Computed values

At the PET-MAD-S 1.6 (machine-learned potential) level, AlWO₄ (Immm) shows a cell volume per atom of 10 A^3/atom. Measurements on AlWO4 (C2/m) find a volume of 9.78 Å³/atom (diffraction).